Computed values

hybrid DFT (HSE06) gives the point defect Sr_Ir in rutile iridium(IV) oxide (substituted fraction x = 1/8) a mean density of states in a window of roughly ±0.4 eV centred on EF of 0.362 states/eV per atom.
When CoPt (P4/mmm) is measured, the ordered moment is 1.7 μB (for Co, on a powder). r2SCAN+rVV10 gives L10 CoPt a mean density of states in a window of roughly ±0.4 eV centred on EF of 0.845 states/eV per atom, a spin polarization ratio near the Fermi energy of -63.58 % and a largest single-site spin moment (m_max) of 2.149 μB.
hybrid DFT (HSE06) gives the point defect V_B^0 in CaCo3B2 (calcium cobalt boride) [P6/mmm] (36-atom host supercell) a mean density of states in a window of roughly ±0.4 eV centred on EF of 0.249 states/eV per atom.
DFT-PBEsol gives a neutral Mo vacancy (site 4 of 5) in TaMo7N8 [Cm] (32-atom cell) a mean density of states in a window of roughly ±0.4 eV centred on EF of 0.423 states/eV per atom.
r2SCAN+rVV10 gives Au substituting for Ni (site 2 of 2) in Ni2AgCuIn8 [P422] (1 in 4) a mean density of states in a window of roughly ±0.4 eV centred on EF of 0.402 states/eV per atom.
DFT (r2SCAN) gives Hf2CuAs4 [P-4m2] a mean density of states in a window of roughly ±0.4 eV centred on EF of 0.204 states/eV per atom.
hybrid DFT (HSE06) predicts that the point defect Ag_Zn in SrZn2 intermetallic [P6/mmm] (substituted fraction x = 1/24) has a mean density of states in a window of roughly ±0.4 eV centred on EF of 0.601 states/eV per atom.
AM05 gives BaPtSi3 [I4mm] a mean density of states in a window of roughly ±0.4 eV centred on EF of 0.328 states/eV per atom.
r2SCAN+SOC predicts that Cd substituting for Ca in Ca3TlN [Pm-3m] (1 in 24) (remark: doubtful) has a mean density of states in a window of roughly ±0.4 eV centred on EF of 0.571 states/eV per atom.
DFT (r2SCAN) predicts that the point defect Pd_Al in Co2AlSi2 (cobalt aluminum silicide) [P-3m1] (substituted fraction x = 1/6) has a mean density of states in a window of roughly ±0.4 eV centred on EF of 0.429 states/eV per atom.
rMS-RPBEl gives the point defect V_N^0 (site 1 of 4) in Ga3B5N4As4 [Cm] (32-atom host supercell) a mean density of states in a window of roughly ±0.4 eV centred on EF of 0.101 states/eV per atom.
vdW-DF3-opt2 gives WPd12 intermetallic [Im-3] a mean density of states in a window of roughly ±0.4 eV centred on EF of 1.152 states/eV per atom.
DFT-PBEsol predicts that the point defect S_O (5-fold site) in Ba4Ir2O9 (barium iridium oxide) [P-3m1] (substituted fraction x = 1/18) has a mean density of states in a window of roughly ±0.4 eV centred on EF of 0.519 states/eV per atom, a spin polarization ratio near the Fermi energy of -2.55 %, a M_tot per cell of 6.437 μB and a largest single-site spin moment (m_max) of 0.801 μB.
HISS gives the point defect Cd_In in Y3Rh2AuIn3 intermetallic [P-62m] (16.7% Cd substitution) a mean density of states in a window of roughly ±0.4 eV centred on EF of 0.450 states/eV per atom.
r2SCAN-L gives a neutral Cu vacancy (site 2 of 2) in AgCu2I4 [I-4] (35-atom cell) a mean density of states in a window of roughly ±0.4 eV centred on EF of 0.908 states/eV per atom.
r2SCAN+D3(BJ) predicts that the point defect V_Ga^0 in PdGaF6 (palladium gallium fluoride) [P-1] (32-atom host supercell) has a mean density of states in a window of roughly ±0.4 eV centred on EF of 0.262 states/eV per atom.